First-principles data

With non-SCC DFTB+LJ (tight binding), we obtain for a (110) slab of zinc-blende boron nitride (t_film = 7.7 Å) a calculated Eg (direct) of 4.845 eV. When BN (hexagonal (layered), P63/mmc) is measured, the smallest direct gap is 6.42 eV (film, 300 K, photocurrent excitation spectroscopy).